Calculations on a (110) film of Ge2N2O (about 9 Å thick) with DFT (r2SCAN) yield a conduction band minimum below the vacuum level of 5.0 eV. Calculations on Al5SbP2As2 [P1] with DFT-PBEsol yield a formation energy from the elements of -0.4 eV/atom. With PBE+D3(BJ), we obtain for a sheet of CaBiS2F a valence band maximum below the vacuum level of 5.0 eV. Calculations on a (11-20) slab of ferroelectric LiNbO3 (5.1 Å film) with DFT-PBEsol yield a valence band maximum below the vacuum level of 6.4 eV. Calculations on Al3GaP2As2 [Pm] with LAK (remark: doubtful: it includes the strain energy of another functional's geometry) yield an enthalpy of mixing ΔH_mix from the Pmc21 end members Al2PAs and Ga2PAs of 0.786 meV/atom. With RPBE, we obtain for a neutral Si vacancy (site 3 of 8) in GeSi2 [Cm] (24-atom cell) a computed energy separation between the highest filled and lowest empty states of 0.000 eV. With DFT (r2SCAN), we obtain for FeNiB2 [Pmn2_1] (remark: doubtful: it includes the strain energy of another functional's geometry) a formation energy from the elements of -0.2 eV/atom. With PBE+D3(BJ), we obtain for a (010) film of CsRb (about 13 Å thick (on the ordered crystal's own axes), with Ba for the outermost Cs) a computed E_g of 0.0 eV. With PET-OMat-S (machine-learned potential), we obtain for Hf5ZrN8 [R-3m] a formation energy from the elements of -1.7 eV/atom. Calculations on a neutral vacancy on the nitrogen sublattice in HfNbN2 [P3m1] (36-atom cell) with DFT-PBE yield a DOS within ~0.4 eV of E_F of 0.377 states/eV per atom. With PET-MAD-S 1.6 (machine-learned potential), we obtain for InC [P6_3/mmc] an atomic volume of 16 Å^3/atom. With SevenNet-l3i5 (machine-learned potential), we obtain for a (10-10) slab of Cr2C [P-3m1] (7.3 Å film) a γ_surf of 3.0 J/m2. With SevenNet-0 (machine-learned potential), we obtain for HfWC [P3m1] a C44 of 68.13 GPa, a Poisson's ratio (Hill) of 0.362, a polycrystalline longitudinal sound velocity of 4.922 km/s, an isotropic aggregate V_S of 2.289 km/s and a θ_D^el of 315.8 K. Calculations on a (1 1 0) slab of antifluorite Li2S [Fm-3m] (6.0 Å film) with rSCAN yield a valence band maximum below the vacuum level of 5.6 eV. With PBE+D3(BJ), we obtain for a sheet of Sb3Ga3Se6TeS2 (remark: doubtful: it includes the strain energy of another functional's geometry) a mixing energy relative to isostructural SbGaSe2Te and SbGaSe2S sheets of -3.536 meV/atom. Calculations on a (0 0 1) slab of ReSTe [F-43m] (5.1 Å film) with DFT-PBE yield an electron work function of 4.8 eV. With MEAM (force field), we obtain for Al2Ni [C2/c] an atomic volume of 13 Å^3/atom. Calculations on a sheet of Nb4SeSTe6 with DFT-PBEsol (remark: doubtful) yield an electron work function of 5.1 eV. With PBE+D3(BJ), we obtain for a sheet of YCl [R-3m] (3 layers) an energy of cleavage of 0.2 J/m2. In the lab, CuInS2 (I-42d) shows a volume of 21.20 Å³/atom (diffraction). With DFT-PBE, we obtain for chalcopyrite CuInS2 an atomic volume of 22 Å^3/atom. Calculations on a nickel atom occupying an iron lattice site in CoFe2O4 [Fd-3m] (12.5% Ni) with DFT-PBE (remark: doubtful) yield a DOS within ~0.4 eV of E_F of 0.714 states/eV per atom, a spin polarization ratio near the Fermi energy of -94.20 %, a net spin magnetization integrated over the cell of 18 μB and a highest spin moment of any atom of 2.307 μB. With SevenNet-l3i5 (machine-learned potential), we obtain for neutral oxygen in an interstitial position in trigonal Te (27-atom cell, from the pure elements) (remark: doubtful: it includes the strain energy of another functional's geometry) a defect formation energy of -0.3 eV. Calculations on AlCl3 [C2/m] with r²SCAN+D3(BJ) yield an electron effective mass m* of 0.99 m0. Calculations on a (0 0 1) slab of AlPO4 [P2_1] (4.5 Å film) with DFT (r2SCAN) (remark: doubtful: it includes the strain energy of another functional's geometry) yield a γ_surf of 0.5 J/m2. Calculations on a sheet of CeZrO2S2 [R3m] (1 layer) with MACE-MPA-0+D3(BJ) (machine-learned potential) yield a formation energy from the elements of -2.6 eV/atom. Calculations on Ge5Si2C5 [Pm] with DFT-PBEsol yield a DOS within ~0.4 eV of E_F of 0.090 states/eV per atom. Calculations on hcp Zn [P63/mmc] with DFT-PBEsol yield a DOS within ~0.4 eV of E_F of 0.184 states/eV per atom. Calculations on a (0001) slab of C40 TaSi2 (6.6 Å film) with DFT-PBE yield a γ_surf of 2.3 J/m2. With MS2, we obtain for the (010) surface of FeB-type HfSi [Pnma] (7.5 Å film) (remark: doubtful: it includes the strain energy of another functional's geometry) a γ_surf of 2.0 J/m2. With HSE06@PBE, we obtain for InGa3S4 [P3m1] a computed maximum bandgap in the neighbourhood of the Fermi energy of 2.049 eV and a computed energy separation between the highest filled and lowest empty states of 2.049 eV. Calculations on the (100) surface of La2Si3N4O3 [P-421m] (3.9 Å film) with DFT-PBEsol yield a γ_surf of 1.6 J/m2. In experiments on Ta (bcc, Im-3m), the mean surface energy is 2.9 J/m² (best value, extrapolated to 0 K). Calculations on the (001) surface of Ta [Im-3m] (8.2 Å film) with LDA (VWN) (remark: doubtful: it includes the strain energy of another functional's geometry) yield a γ_surf of 2.9 J/m2.